With r2SCAN meta-GGA, we obtain for hexagonal Sc₄InSnN₂ in P6̄m2 a volume of 17 Å³ per atom. Calculations on tetragonal Ca₄LaPd₅ in P4/mmm with r2SCAN meta-GGA yield a volume of 22 Å³ per atom. With r2SCAN meta-GGA, we obtain for MnPd8Ga2 in C2/m a volume of 15 Å³ per atom. Calculations on tetragonal BaMgSb₂ in P4/nmm with r2SCAN+rVV10 yield a volume of 32 Å³ per atom. With r2SCAN+rVV10, we obtain for NaTl2InCl6 in P21/c a volume of 27 Å³ per atom. With r2SCAN meta-GGA, we obtain for rhombohedral CaCo₆Ga₁₂ in R3̄m a volume of 15 Å³ per atom. Calculations on monoclinic PuO(OH) in P2₁/m with r2SCAN+U yield a volume of 13 Å³ per atom. Calculations on monoclinic Fe₂PSe₃ in Pm with r2SCAN meta-GGA yield a volume of 16 Å³ per atom. With r2SCAN+rVV10, we obtain for La3SnO in Pm-3m a volume of 26 Å³ per atom. Calculations on hexagonal ScIrIn in P6̄2m with r2SCAN meta-GGA yield a volume of 19 Å³ per atom. With r2SCAN meta-GGA, we obtain for monoclinic NaCoVSe₃ in P2₁/m a volume of 20 Å³ per atom. With r2SCAN+rVV10, we obtain for orthorhombic Fr₂LiBr₃ in Cmcm a volume of 37 Å³ per atom. Calculations on trigonal CsMgCoH₆ in P312 with r2SCAN meta-GGA yield a volume of 13 Å³ per atom. Calculations on Sr3In2Ga2 in C2/m with r2SCAN meta-GGA yield a volume of 31 Å³ per atom. Calculations on tetragonal TlCuCl₂F in I4/mcm with r2SCAN meta-GGA yield a volume of 21 Å³ per atom. Calculations on orthorhombic CaLa₂Pd in Pnma with r2SCAN meta-GGA yield a volume of 33 Å³ per atom. Calculations on orthorhombic VPt in Pmma with r2SCAN meta-GGA yield a volume of 14 Å³ per atom. As measured, VPt (P4/mmm) has a volume of 14.08 Å³/atom (diffraction). With r2SCAN meta-GGA, we obtain for monoclinic MgNbO₃F in C2/m a volume of 13 Å³ per atom. Calculations on Ba3GeSe4 in Pm with r2SCAN+rVV10 yield a volume of 33 Å³ per atom. With r2SCAN meta-GGA, we obtain for tetragonal Na₃O(NO₂) in I4cm a volume of 13 Å³ per atom. Calculations on tetragonal V₂CrPd in P4/mmm with r2SCAN meta-GGA yield a volume of 14 Å³ per atom. With r2SCAN meta-GGA, we obtain for orthorhombic MnFe₂Pt₅ in Cmmm a volume of 14 Å³ per atom. With r2SCAN+rVV10, we obtain for BaLaCl4 in C2/c a volume of 29 Å³ per atom. Calculations on monoclinic Y₈C₃As₂ in C2/m with r2SCAN meta-GGA yield a volume of 24 Å³ per atom. Calculations on orthorhombic Pd₃Cu₂As in Cmmm with r2SCAN meta-GGA yield a volume of 14 Å³ per atom. Calculations on AmB4O8 in C2/c with r2SCAN meta-GGA yield a volume of 9 Å³ per atom. With r2SCAN+U+rVV10, we obtain for monoclinic Cu₂PuCl₆ in P2₁/c a volume of 24 Å³ per atom. With r2SCAN meta-GGA, we obtain for tetragonal Y₂PdPt₄Si₃ in P4̄m2 a volume of 18 Å³ per atom. With r2SCAN meta-GGA, we obtain for Ti6MoCo in I4/mmm a volume of 16 Å³ per atom. Calculations on tetragonal KLiFeBr₄ in I4̄ with r2SCAN+U+rVV10 yield a volume of 32 Å³ per atom. With r2SCAN meta-GGA, we obtain for tetragonal BaAg₂GeAs in I4mm a volume of 23 Å³ per atom. With r2SCAN meta-GGA, we obtain for monoclinic Cu₂HfSe₂S in C2/m a volume of 20 Å³ per atom.